Crystal, Space group, Functional, Result, experiment
LuTiO3I, C2/m, r2SCAN+rVV10 shifted to the HSE06 gap, long-wavelength index of refraction 2.10; ε_inf 4.41; n(589 nm) 2.17; Δn (long-wavelength limit) 0.101; birefringence at 589 nm 0.113; constringence 22, -
orthorhombic NaSi2N3, Cmc21, r2SCAN shifted to the HSE06 gap, long-wavelength index of refraction 1.93; ε_inf 3.72; n(589 nm) 1.96; Δn (long-wavelength limit) 0.052; birefringence at 589 nm 0.058; constringence 48, -
orthorhombic Mg7Cu17O24, Pmm2, r2SCAN shifted to the HSE06 gap, long-wavelength index of refraction 2.36; ε_inf 5.58; n(589 nm) 2.53; Δn (long-wavelength limit) 0.744; birefringence at 589 nm 0.956; constringence 9.7, -
monoclinic LaTl2P2S7, C2/m, r2SCAN+rVV10 shifted to the HSE06 gap, long-wavelength index of refraction 2.42; ε_inf 5.84; n(589 nm) 2.54; Δn (long-wavelength limit) 0.131; birefringence at 589 nm 0.150; constringence 15, -
CaInVCl6, P312, r2SCAN+U+rVV10 shifted to the HSE06 gap, long-wavelength index of refraction 1.89; ε_inf 3.56; n(589 nm) 1.93; Δn (long-wavelength limit) 0.010; birefringence at 589 nm 0.176; photon energy at which the direct absorption coefficient reaches 1 μm⁻¹ 1.82 eV, -
SrCu2(SeO3)2Cl2, P21, r2SCAN shifted to the HSE06 gap, long-wavelength index of refraction 1.87; ε_inf 3.51; n(589 nm) 1.92; Δn (long-wavelength limit) 0.038; birefringence at 589 nm 0.042; constringence 26, -
rhombohedral PuCa3Br8, R-3m, r2SCAN+rVV10 shifted to the HSE06 gap, long-wavelength index of refraction 1.87; ε_inf 3.51; n(589 nm) 1.89; Δn (long-wavelength limit) 0.125; birefringence at 589 nm 0.201; photon energy at which the direct absorption coefficient reaches 1 μm⁻¹ 1.66 eV, -
rhombohedral NpKCl6, R-3, r2SCAN+rVV10 shifted to the HSE06 gap, long-wavelength index of refraction 1.89; ε_inf 3.56; n(589 nm) 1.96; Δn (long-wavelength limit) 0.047; birefringence at 589 nm 0.060; photon energy at which the direct absorption coefficient reaches 1 μm⁻¹ 2.87 eV, -
rhombohedral SnPb4Se5, R-3m, r2SCAN+rVV10 shifted to the HSE06 gap, long-wavelength index of refraction 4.42; ε_inf 19.5; n(589 nm) 5.52; Δn (long-wavelength limit) 0.001; birefringence at 589 nm 0.025; photon energy at which the direct absorption coefficient reaches 1 μm⁻¹ 0.64 eV, "Pb0.8Sn0.2Se (alloy, Fm-3m): electronic permittivity = 24.3 (film, 300 K, infrared reflectance)"
tetragonal AgXe2F10P, I4/mcm, r2SCAN+rVV10 shifted to the HSE06 gap, long-wavelength index of refraction 1.86; ε_inf 3.45; n(589 nm) 2.02; Δn (long-wavelength limit) 0.195; birefringence at 589 nm 0.254; constringence 5.2, -
C4H14F2N2O10P2U2, P-1, r2SCAN+rVV10 shifted to the HSE06 gap, long-wavelength index of refraction 1.68; ε_inf 2.83; n(589 nm) 1.70; Δn (long-wavelength limit) 0.098; birefringence at 589 nm 0.095; constringence 43, -
Cs2FeSe2, Ibam, r2SCAN+rVV10 shifted to the HSE06 gap, long-wavelength index of refraction 2.11; ε_inf 4.43; n(589 nm) 2.30; Δn (long-wavelength limit) 0.346; birefringence at 589 nm 0.657; photon energy at which the direct absorption coefficient reaches 1 μm⁻¹ 2.72 eV, -
orthorhombic WBe3N4, Pmn21, r2SCAN shifted to the HSE06 gap, long-wavelength index of refraction 2.45; ε_inf 5.99; n(589 nm) 2.53; Δn (long-wavelength limit) 0.073; birefringence at 589 nm 0.083; constringence 25, -
triclinic C21H24O8S2, P1, r2SCAN+rVV10 shifted to the HSE06 gap, long-wavelength index of refraction 1.68; ε_inf 2.83; n(589 nm) 1.71; Δn (long-wavelength limit) 0.123; birefringence at 589 nm 0.140; constringence 31, -
BaSi2S5, Fd-3m, r2SCAN+rVV10 shifted to the HSE06 gap, long-wavelength index of refraction 2.15; ε_inf 4.64; n(589 nm) 2.23; constringence 23; photon energy at which the direct absorption coefficient reaches 1 μm⁻¹ 4.38 eV; computed onset energy in excess of the band gap E_g 0.69 eV, -
LaCu3Se3, R-3, r2SCAN shifted to the HSE06 gap, long-wavelength index of refraction 2.97; ε_inf 8.80; n(589 nm) 3.55; Δn (long-wavelength limit) 0.144; birefringence at 589 nm 0.318; photon energy at which the direct absorption coefficient reaches 1 μm⁻¹ 2.26 eV, -
gadolinite-(Y) (FeBe2Y2Si2O10), -, r2SCAN+U shifted to the HSE06 gap, long-wavelength index of refraction 1.81; ε_inf 3.29; n(589 nm) 1.83; Δn (long-wavelength limit) 0.037; birefringence at 589 nm 0.040; constringence 55, -
triclinic VS2Br2, P-1, r2SCAN+rVV10 shifted to the HSE06 gap, long-wavelength index of refraction 2.46; ε_inf 6.04; n(589 nm) 2.65; Δn (long-wavelength limit) 0.195; birefringence at 589 nm 0.275; photon energy at which the direct absorption coefficient reaches 1 μm⁻¹ 2.59 eV, -
trigonal PdEuSbO6, P-31c, r2SCAN shifted to the HSE06 gap, long-wavelength index of refraction 2.19; ε_inf 4.78; n(589 nm) 2.31; Δn (long-wavelength limit) 0.078; birefringence at 589 nm 0.084; constringence 8.6, -
K3TlNp2Se6, C2/m, r2SCAN+rVV10 shifted to the HSE06 gap, long-wavelength index of refraction 2.52; ε_inf 6.35; n(589 nm) 2.61; Δn (long-wavelength limit) 0.455; birefringence at 589 nm 0.387; photon energy at which the direct absorption coefficient reaches 1 μm⁻¹ 1.35 eV, -
antifluorite Mg2Ge, Fm-3m, r2SCAN shifted to the HSE06 gap, long-wavelength index of refraction 3.62; ε_inf 13.1; n(589 nm) 4.75; photon energy at which the direct absorption coefficient reaches 1 μm⁻¹ 1.84 eV; computed onset energy in excess of the band gap E_g 1.33 eV; photon energy at which the direct absorption coefficient reaches 10 μm⁻¹ 2.40 eV, "refractive index = 3.9 (at 550 nm, approximate value), electronic permittivity = 13.9"
Cs4TeO5, I4, r2SCAN shifted to the HSE06 gap, long-wavelength index of refraction 1.75; ε_inf 3.07; n(589 nm) 1.78; Δn (long-wavelength limit) 0.065; birefringence at 589 nm 0.075; constringence 33, -
monoclinic Ga5AuTe8, C2, r2SCAN+rVV10 shifted to the HSE06 gap, long-wavelength index of refraction 3.26; ε_inf 10.6; n(589 nm) 3.91; Δn (long-wavelength limit) 0.069; birefringence at 589 nm 0.329; photon energy at which the direct absorption coefficient reaches 1 μm⁻¹ 1.40 eV, -
rhombohedral TlRb2SbF6, R3, r2SCAN shifted to the HSE06 gap with spin–orbit coupling, long-wavelength index of refraction 1.64; ε_inf 2.69; n(589 nm) 1.67; Δn (long-wavelength limit) 0.026; birefringence at 589 nm 0.031; constringence 30, -
Cs3YU2Te6, C2/m, r2SCAN+rVV10 shifted to the HSE06 gap, long-wavelength index of refraction 2.51; ε_inf 6.32; n(589 nm) 2.27; Δn (long-wavelength limit) 0.248; birefringence at 589 nm 0.134; photon energy at which the direct absorption coefficient reaches 1 μm⁻¹ 1.24 eV, -
triclinic C13H10Cl2O3S, P-1, r2SCAN+rVV10 shifted to the HSE06 gap, long-wavelength index of refraction 1.79; ε_inf 3.19; n(589 nm) 1.83; Δn (long-wavelength limit) 0.310; birefringence at 589 nm 0.344; constringence 24, -
orthorhombic SnPaLiS4, Imma, r2SCAN+rVV10 shifted to the HSE06 gap, long-wavelength index of refraction 2.61; ε_inf 6.84; n(589 nm) 2.98; Δn (long-wavelength limit) 0.206; birefringence at 589 nm 0.446; photon energy at which the direct absorption coefficient reaches 1 μm⁻¹ 1.80 eV, -
triclinic C15H14N2O, P-1, r2SCAN+rVV10 shifted to the HSE06 gap, long-wavelength index of refraction 1.77; ε_inf 3.14; n(589 nm) 1.81; Δn (long-wavelength limit) 0.241; birefringence at 589 nm 0.265; constringence 27, -
rhombohedral TaCuO3, R-3, r2SCAN shifted to the HSE06 gap, long-wavelength index of refraction 2.42; ε_inf 5.88; n(589 nm) 2.62; Δn (long-wavelength limit) 0.181; birefringence at 589 nm 0.216; constringence 7.5, -
rhombohedral YFrTe2, R-3m, r2SCAN shifted to the HSE06 gap with spin–orbit coupling, long-wavelength index of refraction 2.49; ε_inf 6.22; n(589 nm) 2.85; Δn (long-wavelength limit) 0.069; birefringence at 589 nm 0.115; photon energy at which the direct absorption coefficient reaches 1 μm⁻¹ 2.39 eV, -
Er(HSO4)3, P21/c, r2SCAN shifted to the HSE06 gap, long-wavelength index of refraction 1.59; ε_inf 2.54; n(589 nm) 1.60; Δn (long-wavelength limit) 0.036; birefringence at 589 nm 0.037; constringence 82, -
trigonal HfMnBr6, P-31c, r2SCAN+U+rVV10 shifted to the HSE06 gap, long-wavelength index of refraction 2.01; ε_inf 4.06; n(589 nm) 2.08; Δn (long-wavelength limit) 0.031; birefringence at 589 nm 0.037; constringence 19, -